Calculated properties

## BaSO3 (P21/m)
DFT-PBEsol results
min. optical phonon freq. at Γ (imag. as negative): 76.88 1/cm
directionally averaged lattice thermal conductivity κ$_{L}$ at 300 K: 2.252 W/m-K
average lattice thermal conductivity of the isotopically pure crystal at 300 K: 2.271 W/m-K

## Ag$_{2}$GeSTe$_{2}$ (Cmc2$_{1}$)
optB86b-vdW results
remark: doubtful: it includes the strain energy of another functional's geometry
formation energy per atom: -0.06 eV atom⁻¹

## PbSiO$_{4}$ (P2/c)
DFT-PBEsol results
bulk modulus B$_{0}$: 184 GPa

## BaSr4N2S2 (C2/m)
DFT (r2SCAN) results
min. optical phonon freq. at Γ (imag. as negative): 39.28 1/cm

## Cs2LiMoF6 (Fm-3m)
PBEsol+SOC results
magnetization M: 0.30 μB per atom

## AgZnAsO4 (I-4), -0.75% biaxial strain in the (001) plane
DFT (r2SCAN) results
remark: doubtful: two programs disagree under PBEsol
shortest As–neighbor distance in the first coordination shell: 1.693 angstrom
distance from arsenic to the furthest atom in its first coordination sphere: 1.693 angstrom

## FeRhAl$_{2}$ (P4/mmm)
MACE-MPA-0 (machine-learned potential) results
Hill-averaged shear modulus G$_{H}$: 117.9 GPa
E$_{Hill}$: 294.4 GPa
elastic stiffness constant C$_{11}$: 318.1 GPa
elastic stiffness constant C$_{12}$: 126.7 GPa
elastic stiffness constant C$_{13}$: 127.9 GPa
elastic stiffness constant C$_{33}$: 353.8 GPa

## Ti$_{2}$Rh$_{4}$Ni$_{2}$B (I4/mmm)
DFT (LDA) results
DOS within ~0.2 eV of E$_{F}$: 0.651 states/eV per atom

## Mg$_{3}$CdO$_{4}$ (Imm2)
PET-MAD-S 1.6+D3(BJ) (machine-learned potential) results
volume per atom: 12.0 Å³/atom

## Cd$_{3}$Hg$_{2}$Zn$_{3}$S$_{8}$ (P3m1), -3% biaxial strain in (0001), no Poisson relaxation
DFT (r2SCAN) results
ΔE vs. the undeformed cell: 19.00 meV per atom
mean biaxial stress (tension positive): -4.629 GPa

## ReMoB$_{2}$ (Amm2)
hybrid DFT (HSE06) results
volume per atom: 10.0 Å³/atom

## Rb$_{3}$AgI$_{2}$ (Immm)
HSE03 results
shear sound speed (polycrystalline): 1.162 km s⁻¹
Debye temperature (elastic): 103.3 K

## YAgGa (P-6m2)
DFT-PBEsol results
volume per atom: 20.4 Å³/atom

## Ba$_{2}$ZnO$_{2}$Cl$_{2}$ (C2/m)
DFT-PBEsol results
bulk modulus B$_{0}$: 41 GPa

## L12 MnNi3 (Pm-3m), +2% uniaxial strain along [110]
PET-OMat-S (machine-learned potential) results
volume per atom: 11.3 Å³/atom
lab value: unstrained MnNi3 (Pm-3m): volume = 11.60 Å³/atom (diffraction)

## Mg$_{2}$Er (Fd-3m)
rev-vdW-DF2+U results
calculated band gap: 0.00 eV